Calculated properties

Within r²SCAN+D3(BJ), C5FeO5 (C2/c, no. 15) is found to have a calculated electronic band gap of 3.87 eV. Within GGA-PBEsol, GeSi7C2 (Cm) (on the lattice of SnSi7C2) is found to have a D(E) averaged from about 0.2 eV below to about 0.2 eV above EF of 0.057 states/eV per atom. Ga4TeS3 (Pm, no. 6) (sheared by +1.12% between the [100] and [010] axes) was studied in r²SCAN+D3(BJ), where its directionally averaged hole effective mass (harmonic mean) equals 0.435 mₑ, its total energy per atom referenced to zero strain equals 0.353 meV per atom and its shearing stress equals 0.428 GPa. MoOBr2 (C2/m, no. 12) (biaxial ε∥ = +3.6%, (100) plane) was studied in HSE, where its D(E) averaged from about 0.2 eV below to about 0.2 eV above EF equals 0.173 states/eV per atom. L12 TiPd3 was studied in EAM (force field), where its vL (polycrystal) equals 4.401 km/s, its transverse sound velocity vt of the polycrystalline aggregate equals 1.871 km/s and its Debye temperature from elastic constants equals 251.4 K. Within vdW-DF2, NiH3 (R-3c) is found to have a volume per atom of 8.0 Å^3/atom. Within PET-MAD-S 1.6 (machine-learned potential), intermetallic Sc2Ga3 (Immm, no. 71) is found to have a bulk modulus K of 84 GPa. Within GFN1-xTB (tight binding), SnSi4C3Ge2 (Imm2, no. 44) (biaxial ε∥ = -1%, (100) plane) is found to have a volume per atom of 16.1 Å^3/atom. chromium iron boride (CrFeB2) (Cmcm, no. 63) was studied in r²SCAN, where its volume per atom equals 8.4 Å^3/atom. Within r²SCAN, Cu (+1.5% uniaxial strain parallel to [001]) is found to have a volume per atom of 11.5 Å^3/atom. Experimentally, unstrained Cu (Fm-3m) has a volume of 11.83 Å³/atom (diffraction). copper zinc titanium selenide (Cu2ZnTiSe4) (I-42m, no. 121) was studied in SCAN+rVV10, where its average electron effective mass equals 1.16 mₑ. intermetallic Hg3Cu7 (C2/m, no. 12) (+3% uniaxial strain parallel to [001]) was studied in r²SCAN, where its maximum distance from Hg to its first-shell neighbors equals 2.946 Å and its average transverse strain equals -1.185 %.